First-principles data

Fe6CoPd (space group Amm2), +2.25% shear strain between [100] and [010] / DFT (r2SCAN) / calculated bandgap energy 0.00 eV
SnBi (space group R-3m) / DFT (PBEsol) / calculated bandgap energy 0.00 eV
PbSb2Te4 (space group R-3m, #166), (0001)-plane biaxial strain: +1.5% / DFT-LDA (remark: doubtful: the gap is so narrow that the bands may be crossed or inverted) / calculated bandgap energy 0.04 eV
ordered Ge0.5Si0.5O2 (space group P2, #3), under uniaxial strain of -0.5% in the [001] direction / DFT (r2SCAN) / calculated bandgap energy 5.12 eV
AlGaO3 (space group R32, #155) / DFT (PBE) / calculated bandgap energy 3.76 eV [expt.: AlGaO3 (alloy, R-3c): band gap 6.45 eV (film, XPS energy-loss onset)]
rutile-type manganese(II) fluoride, (001)-plane biaxial strain: +1.2% / PBE+U (remark: not the ground state) / calculated bandgap energy 2.20 eV [expt.: unstrained MnF2 (rutile, P42/mnm): band gap 9.0 eV]
Fe2P2Sr (space group I4/mmm, #139) / DFT (r2SCAN) / calculated bandgap energy 0.00 eV [expt.: band gap 0 eV (a metal, no gap)]
AlGeNi2 (space group Fm-3m, #225) / PW91 / calculated bandgap energy 0.00 eV
AgCuInIr (space group Pmmm, #47) / DFT-LDA / calculated bandgap energy 0.00 eV
MgSnZn2O4 (space group Cm) / GLLB-SC / calculated bandgap energy 2.34 eV
indium monotelluride (InTe) (space group P63/mmc, #194), -3.6% biaxial strain in (0001), no Poisson relaxation / PBE+D3(BJ) / calculated bandgap energy 0.25 eV [expt.: InTe (P63/mmc): band gap 2.1 eV (film, 1 layer, scanning tunnelling spectroscopy)]
Co6Ge3MgSi3 (space group P-6m2, #187), at 3 GPa / optB88-vdW / calculated bandgap energy 0.00 eV
Ag4NiPdSn2 (space group Pm, #6) / TPSS / calculated bandgap energy 0.00 eV
Ge4SSeTe2 (space group Pm, #6), (001)-plane biaxial strain: -0.8% / GW (G₀W₀@PBE) / calculated bandgap energy 0.54 eV
ordered In0.75Ga0.25Te (space group P3m1, #156), (0001)-plane biaxial strain: -1% / PBE+D3 / calculated bandgap energy 0.18 eV
ZnSnN2 (space group R-3m), on the lattice of ZnGeN2 / PBE0@PBE / calculated bandgap energy 3.31 eV